At the PBEsol level, beta-NaFeO2-type zinc germanium dinitride (+0.75% biaxial strain in the (001) plane) (remark: without LO-TO splitting) shows a highest zone-center phonon of 754 cm⁻¹. When unstrained ZnGeN2 (Pna21) is measured, the highest zone-centre phonon is 785.9 cm⁻¹ (single crystal, polarized micro-Raman).